First-principles data

Calculations on orthorhombic IrAl5 (Pmmm, no. 47) ((010) plane strained biaxially by +0.8%) with MGGAC yield a density of states N(E) averaged over approximately E_F ± 0.2 eV of 0.335 states/eV per atom. Calculations on scheelite-type LaAsO4 with r2SCAN yield a crystal density of 5.767 g/cm^3, a mean nearest-neighbour (NN) spacing of 1.831 angstrom, a cell length a of 5.190 angstrom, a unit-cell edge length c of 11.88 angstrom and a mean bond length between the As site and its 6 nearest neighbours of 2.161 angstrom. Measurements on it find a = 5.169 Å (X-ray diffraction). With PBEsol, we obtain for tetragonal Pd2Al (I4/mmm, no. 139) a ρλ figure of merit for c-axis transport of 9.666 10⁻¹⁶ Ω m². Calculations on cubic NaGaH4 (F-43m, no. 216) with PBEsol+D3(BJ) (remark: without LO-TO splitting) yield a highest phonon wavenumber at q = 0 (without LO–TO splitting) of 1859 cm^-1. Calculations on rhombohedral AuGeP (R3m, no. 160) with SCAN (remark: doubtful: it includes the strain energy of another functional's geometry) yield a ΔE_f of -0.1 eV/atom. With r2SCAN, we obtain for cubic HfPd3 (Pm-3m, no. 221) (remark: without LO-TO splitting) a highest phonon wavenumber at q = 0 (without LO–TO splitting) of 201 cm^-1. Calculations on rhombohedral PbSnO3 (R-3, no. 148) (P = 6 GPa) with PBEsol yield a lowest zone-center optical phonon frequency (negative if imaginary) of 88.68 cm^-1, an orientationally averaged electronic relative permittivity ε_r,∞ of 5.584, a polarization-averaged long-wavelength refractive index of 2.363 and a linear birefringence (e-ray index minus o-ray index) of 0.001. With PBEsol, we obtain for tetragonal NaPtPS4 (I4/mcm, no. 140) a static dielectric constant of 8. Calculations on L12 FePt3 ((001) plane strained biaxially by +1.6%) with HSE06 (remark: not the ground state) yield a magnetization M of 1.3 Bohr magnetons per atom. As measured, unstrained FePt3 (disordered, Fm-3m) has a saturation moment per atom of 1 μB (disordered by plastic deformation, 24.9 at.% Fe). With PBEsol, we obtain for tetragonal YCu5Sb (P4/mmm, no. 123) (at the lattice parameters of YPd5Sb) a density of states N(E) averaged over approximately E_F ± 0.2 eV of 0.524 states/eV per atom. Calculations on rhombohedral Al2PSb (R3m, no. 160) ((0001) plane strained biaxially by +1.2%) with LDA yield a volume of 24 Å^3/atom. Calculations on trigonal ScInW2O8 (P-3m1, no. 164) (P = 2 GPa) with TASK yield a calculated min. direct gap of 3.624 eV.